With r2SCAN+rVV10, we obtain for triclinic KMoCl$_{4}$ [P$\bar{1}$] a maximum local magnetic moment of 1.76 Bohr magnetons, a spontaneous magnetization of 0.00 T and a magnetic energy difference ΔE = E$_{other}$ − E$_{FM}$ (lowest-energy other order) of -224 meV per magnetic atom.

With DFT-r2SCAN, we obtain for L21 Rh$_{2}$TiSn a mass density of 9.85 g/cm^3, a formation energy ΔE$_{cp}$ relative to the most competing phases of 16 meV per atom, an E$_{coh}$ of 5.41 eV per atom and a Fermi-level density of states of 0.99 per eV per atom.

With r2SCAN+U, we obtain for triclinic CsCoO(BO$_{3}$) [P1] a mass density of 3.59 g/cm^3 and a formation energy ΔE$_{cp}$ relative to the most competing phases of 163 meV per atom.

Calculations on Cu(NO3)2 [C2/c] with DFT-PBEsol yield a volume of 17 Å³ per atom. When Cu(NO3)2 (Pmn21) is measured, the volume is 12.92 Å³/atom (diffraction).

Calculations on CaMg2CdS4 [Pmn21] with DFT-HSE06 yield a volume of 25 Å³ per atom.

Calculations on monoclinic FePdF$_{6}$ [P2/c] with DFT-r2SCAN yield a volume of 13 Å³ per atom.

With DFT-r2SCAN, we obtain for orthorhombic Ba$_{4}$TiSiO$_{8}$ [F222] a formation energy of -2.8 eV per atom.

Calculations on cotunnite HfO$_{2}$ [Pnma] with DFT-r2SCAN yield a formation energy of -3.7 eV per atom. In the lab, HfO2 (phase not stated) shows a formation enthalpy of -271.1 kcal/mol, or -3.919 eV/atom (298 K).

Calculations on RbAuHfTe3 [P-1] with DFT-HSE06 yield a calculated direct gap E$_{g}$^dir of 0.85 eV.

With a study of an altermagnet's splitting in HSE06 (with r2SCAN+U's k-mesh correction), we obtain for Li3Fe2PdF12 [I41md] (remark: from a coarse k-mesh) a HSE06 mean altermagnetic band splitting of 0.245 eV.

Calculations on triclinic Sr$_{2}$CoIrO$_{6}$ [P$\bar{1}$] with r2SCAN+U yield a magnetic moment of 0.4 μB/atom.

With r2SCAN+U, we obtain for tetragonal Fe$_{2}$V$_{4}$O$_{13}$ [P4/m] a maximum local magnetic moment of 3.66 Bohr magnetons, a spontaneous magnetization of 0.00 T and a magnetic energy difference ΔE = E$_{other}$ − E$_{FM}$ (lowest-energy other order) of -192 meV per magnetic atom.

Calculations on CuBr2 [P21/c] with r2SCAN+rVV10 yield a magnetic moment of 0.0 μB/atom.

With DFT-PBE, we obtain for monoclinic Na$_{2}$CdGeS$_{4}$ [Pc] a formation energy of -0.8 eV per atom.

Calculations on NaNiGaF6 [P-31c] with r2SCAN+U (remark: the magnetic order is undecided) yield a maximum local magnetic moment of 1.75 Bohr magnetons, a spontaneous magnetization of 0.21 T and a magnetic energy difference ΔE = E$_{other}$ − E$_{FM}$ (lowest-energy other order) of 0.0 meV per magnetic atom.

With DFT-r2SCAN, we obtain for tetragonal Ti$_{4}$NiAg [P4/mmm] a modulus of elasticity in shear of 55 GPa and an elastic modulus of 146 GPa.